Simulation summary

rhombohedral ordered Mg0.75Hg0.25Se0.25Te0.75 [R3m, No. 160] was studied in PET-OMat-S (machine-learned potential), where its atomic volume equals 33.2 Å³/atom.
monoclinic Ge1 O6 Si2 [C2, No. 5] (+3% strain applied along the [100] axis) was studied in GW (G₀W₀@PBE), where its computed Eg (direct) equals 7.820 eV.
Within PBE0@PBE, trigonal ordered Ga0.5Al0.5N [P3m1, No. 156] (-0.8% equibiaxial strain in (11-20)) is found to have a computed bandgap of 4.63 eV.
orthorhombic B1 N1 [Fmm2, No. 42] (+2.4% equibiaxial strain in (010)) was studied in r2SCAN+rVV10, where its strain energy per atom equals 33.46 meV atom⁻¹ and its half-trace of the in-plane stress tensor (compression negative) equals 24.07 GPa.
Mn3CuAu2Sn2 [Amm2] was studied in DFT (PBEsol), where its magnetic moment equals 1.26 Bohr magnetons per atom.
Within SCAN, hexagonal Au2 Ba1 [P6/mmm, No. 191] is found to have a mean magnitude of the group velocity on the Fermi surface of 7.590 10⁵ m/s.
trigonal ordered GaTe0.5Se0.25S0.25 [P3m1, No. 156] was studied in HSEsol, where its computed Eg (direct) equals 0.756 eV.
tetragonal Ag1 Au1 Pb4 [I422, No. 97] was studied in MACE-MPA-0 (machine-learned potential), where its elastic modulus C44 equals 10.61 GPa.
Within DFT (PBE), tetragonal O6 Pb2 Sn1 Zr1 [I4mm, No. 107] (remark: doubtful) is found to have an orientationally averaged effective hole mass (harmonic average) of 0.724 m_0.
Nd2CuO4-type La2PdO4 (P = 4 GPa) was studied in DFT (r2SCAN), where its volumetric change equals -2.773 %.
TiAlO3 [R-3] was studied in SCAN (remark: doubtful: the average over energy may be far from the value at the Fermi level itself, and can even change the other way), where its density of states N(E) averaged over approximately EF ± 0.2 eV equals 0.386 states/eV per atom.
hexagonal Ca1 Cu1 P1 [P63/mmc, No. 194] (+1.5% equibiaxial strain in (0001)) was studied in DFT (r2SCAN), where its atomic volume equals 18.7 Å³/atom.
Within EAM (force field), Ti3Cu2Al2 [I4mm] (-3% biaxial strain in the (001) plane) (remark: doubtful: it relaxed to a cell whose proportions differ from the given one's by over 8%) is found to have an atomic volume of 15.7 Å³/atom.
Within rVV10, hexagonal Ga1 S1 Se1 Tl1 [P-6m2, No. 187] (+2% strain applied along the [11-20] axis) is found to have a strain energy per atom of 1.851 meV atom⁻¹ and a longitudinal stress in uniaxial tension (+) or compression (−) of 0.957 GPa.
cubic perovskite PbSnO3 (P = 9 GPa) was studied in hybrid DFT (HSE06) (remark: doubtful: the step to a band edge, which was taken from another method's bands, may not hold here), where its computed bandgap equals 3.37 eV. Measurements on PbSnO3 (Fd-3m) at ambient pressure find a band gap of 2.8 eV (powder, UV-vis diffuse reflectance).
Al4AsPSb2 [Pm] was studied in HSE06@PBE, where its computed Eg (direct) equals 1.405 eV.